DFT-HSE06 run on LiCu4FeO8 in F-43m finished: band gap by HSE06 = 1.73 eV
DFT-HSE06 run on Eu3SnI8 in #1 finished: band gap by HSE06 = 2.84 eV
DFT-HSE06 run on TlHg2F3 in #129 finished: band gap by HSE06 = 2.95 eV
DFT-HSE06 run on hulsite (Fe3O2(BO3)) finished: band gap by HSE06 = 1.06 eV
DFT-HSE06 run on double perovskite La2CuRuO6 finished: band gap by HSE06 = 1.31 eV
DFT-HSE06 run on MnPaF6 in #225 finished: band gap by HSE06 = 3.49 eV
DFT-HSE06 run on Ti4Si2O11 in #2 finished: band gap by HSE06 = 0.85 eV
DFT-HSE06 run on FeNbI6 in #162 finished: band gap by HSE06 = 0.88 eV
DFT-HSE06 run on Cr5O8 in #12 finished: band gap by HSE06 = 0.00 eV
DFT-HSE06 run on Mg5Ni2Fe5O7 in P4/mmm finished: band gap by HSE06 = 0.00 eV
DFT-HSE06 run on K6Ni5Mn6O23 in #1 finished: band gap by HSE06 = 1.37 eV
DFT-HSE06 run on LiV2F6 in #163 finished: band gap by HSE06 = 0.73 eV
DFT-HSE06 run on Na2RuIrO6 in R-3 finished: band gap by HSE06 = 1.65 eV
DFT-HSE06 run on sodium hexafluorochromate(III) in #14 finished: band gap by HSE06 = 5.99 eV
DFT-HSE06 run on Mn5Fe2S8 in P-42m finished: band gap by HSE06 = 1.28 eV
DFT-HSE06 run on ilmenite-type NiMnO3 in #148 finished: band gap by HSE06 = 3.28 eV [experiment: NiMnO3 (rhombohedral, R-3): band gap = 2.2 eV (nanostructure, UV-visible absorption)]
DFT-HSE06 run on AgTiF6 in #14 finished: band gap by HSE06 = 1.46 eV
DFT-HSE06 run on LiNi3O4 in Immm finished: band gap by HSE06 = 1.17 eV
DFT-HSE06 run on NbV2O6 in #136 finished: band gap by HSE06 = 0.91 eV
DFT-HSE06 run on vanadium(III) bromide in #2 finished: band gap by HSE06 = 2.26 eV
DFT-HSE06 run on EuZnH4 in #88 finished: band gap by HSE06 = 1.82 eV
DFT-HSE06 run on CsCoS2 in Immm finished: band gap by HSE06 = 1.12 eV
DFT-HSE06 run on EuHf(BO3)2 in #148 finished: band gap by HSE06 = 3.34 eV
DFT-HSE06 run on Bi2RuOsO8 in #2 finished: band gap by HSE06 = 0.50 eV
DFT-HSE06 run on manganese(II) oxide in #61 finished: band gap by HSE06 = 1.99 eV [experiment: MnO (Fm-3m): band gap = 3.6 eV]
DFT-HSE06 run on TlSb2AsTe2 in #164 finished: band gap by HSE06 = 0.00 eV
DFT-HSE06 run on Li11Ni5O16 in #8 finished: band gap by HSE06 = 2.28 eV
DFT-HSE06 run on La3O4 in P-3m1 finished: band gap by HSE06 = 0.95 eV
DFT-HSE06 run on GeTc2O6 in P-31m finished: band gap by HSE06 = 2.94 eV
DFT-HSE06 run on CsMn2F6 in Imma finished: band gap by HSE06 = 1.13 eV
DFT-HSE06 run on KMgCr2F9 in P3m1 finished: band gap by HSE06 = 5.46 eV
DFT-HSE06 run on K5Ni2O6 in Cm finished: band gap by HSE06 = 1.18 eV